When rhombohedral Cd5Zn3Se4Te4 (space group No. 160) is calculated with Stillinger-Weber (force field), the lowest optical phonon at the zone centre (negative if imaginary) is 20.91 cm⁻¹.
We ran PBEsol on monoclinic Ti2Pt3 intermetallic (space group No. 12) and found that its volume is 15.1 Å³ per atom.
When cubic francium sodium aluminum fluoride (Fr2NaAlF6) (space group No. 225) is calculated with HSE06, the calculated smallest direct gap is 8.254 eV.
When Hf3TiRh2 (space group P4mm) (-2.25% biaxial strain in the (001) plane) is calculated with PET-OMAD-S (machine-learned potential), the energy relative to the unstrained cell is 9.259 meV/atom and the mean in-plane stress, positive in tension is -3.481 GPa.
When rhombohedral cesium potassium bismuth fluoride (CsK2BiF6) (space group No. 146) is calculated with PBEsol (remark: without LO-TO splitting), the top optical phonon is 414 cm⁻¹.
We ran PBEsol on tetragonal Hf2GaBi3 intermetallic (space group No. 115) and found that its density of states within about 0.2 eV of the Fermi level is 0.455 states/eV per atom, its shear modulus (Hill average) is 54.08 GPa, its Young's modulus (Hill average) is 134.7 GPa, its elastic constant C11 is 140.3 GPa, its elastic constant C12 is 66.25 GPa and its elastic constant C13 is 52.80 GPa.
We ran HSE06 on tetragonal La2Ru2GeSi (space group No. 99) (external pressure of 8 GPa) and found that its lowest optical phonon at the zone centre (negative if imaginary) is 107.2 cm⁻¹.
We ran PET-OMat-S (machine-learned potential) on TiAl3-type TaNi3 (-1.2% isotropic strain within the (100) plane) and found that its lowest optical phonon at the zone centre (negative if imaginary) is 163.2 cm⁻¹.
When tetragonal potassium calcium arsenide (KCaAs) (space group No. 129) is calculated with PET-MAD-S 1.6 (machine-learned potential), the volume is 33.3 Å³ per atom.
We ran PBEsol on rhombohedral rubidium indium bismuth chloride (Rb2InBiCl6) (space group No. 146) and found that its hole mass (harmonic mean over directions) is 0.291 m_e, its shear modulus (Hill average) is 5.01 GPa, its Young's modulus (Hill average) is 13.66 GPa, its elastic constant C11 is 27.02 GPa, its elastic constant C12 is 17.11 GPa and its elastic constant C13 is 14.14 GPa.
When WRh2Cu (space group Pmmm) is calculated with PBEsol+DMFT, the calculated band gap is 0.00 eV.
When triclinic GaPSSe3 (space group No. 1) is calculated with r2SCAN, the hole mass (harmonic mean over directions) is 0.725 m_e.
We ran r2SCAN on tetragonal Si7C (space group No. 121) and found that its shear modulus (Hill average) is 85.09 GPa, its Young's modulus (Hill average) is 205.5 GPa, its elastic constant C11 is 201.9 GPa, its elastic constant C12 is 74.07 GPa and its elastic constant C13 is 75.21 GPa.
We ran r2SCAN+SOC on hexagonal NbTe (niobium monotelluride) (space group No. 187) and found that its density of states within about 0.4 eV of the Fermi level is 0.655 states/eV per atom.
We ran r2SCAN on BaSrCu (space group I4mm) and found that its resistivity at 300 K is 48.7 μΩ cm.
When monoclinic calcium niobium nitride (Ca2NbN3) (space group No. 15) is calculated with PET-OMat-S+D3(BJ) (machine-learned potential), the energy of formation is -1.29 eV per atom.
When trigonal SnPAsO6 (space group No. 149) is calculated with PBEsol, the elastic Debye temperature is 517.7 K.
We ran vdW-DF on orthorhombic potassium lithium titanium selenide (K2Li2TiSe4) (space group No. 21) (shear strain of +1.5% between the [100] and [001] directions) and found that its energy relative to the unstrained cell is 0.239 meV/atom and its shear stress is 0.175 GPa.
When orthorhombic V5Pt intermetallic (space group No. 65) is calculated with HISS, the density of states within about 0.2 eV of the Fermi level is 0.486 states/eV per atom.
We ran r2SCAN+D4 on KAgF6 (space group R-3m) (at 6 GPa) (remark: without LO-TO splitting) and found that its top optical phonon is 656 cm⁻¹.
When BN (space group F-43m) is calculated with HSE06, the calculated smallest direct gap is 10.52 eV. Measurements on BN (hexagonal (h-BN), P63/mmc) find a smallest direct gap of 6.45 eV (film, doped, 300 K, photocurrent excitation spectroscopy).
When K2InCl5 (space group C2) is calculated with mBEEF, the hole mass (harmonic mean over directions) is 4.371 m_e.
We ran AM05 on orthorhombic MgPt2Ni intermetallic (space group No. 65) (shear strain of +4.5% between the [010] and [100] directions) and found that its calculated band gap is 0.00 eV.
When CsIrSe2 (space group P-3m1) is calculated with SevenNet-l3i5 (machine-learned potential), the volume is 27.1 Å³ per atom.
We ran PBEsol on tetragonal YPd4CuGa2 intermetallic (space group No. 123) and found that its energy of formation is -0.60 eV per atom.
We ran revTPSS on cubic TaFeAuAl intermetallic (space group No. 216) (remark: not the ground state) and found that its volume is 15.1 Å³ per atom.
When cubic magnesium nickel oxide (Mg3NiO4) (space group No. 221) (ε_[110] = +3%, uniaxial) is calculated with r2SCAN, the calculated band gap is 2.75 eV.
When rhombohedral molybdenum niobium sulfide (MoNb2S6) (space group No. 148) is calculated with PBEsol+DMFT, the largest lasting moment of a d shell in the paramagnet is 0.402 μB, the largest instantaneous moment of a d shell is 1.840 μB and the mass enhancement of the quasiparticles is 1.187.
We ran SevenNet-l3i5 (machine-learned potential) on MgZn4Se2Te3 (space group R3m) (remark: without LO-TO splitting) and found that its top optical phonon is 263 cm⁻¹.
We ran r2SCAN+SOC on tetragonal CuGeP2 (space group No. 122) and found that its density of states within about 0.2 eV of the Fermi level is 0.491 states/eV per atom.
When cubic potassium sodium phosphide (KNa2P) (space group No. 225) is calculated with HSE12, the bulk modulus is 26 GPa.
When tetragonal WPt2Ni intermetallic (space group No. 139) is calculated with SevenNet-l3i5 (machine-learned potential), the bulk modulus is 268 GPa.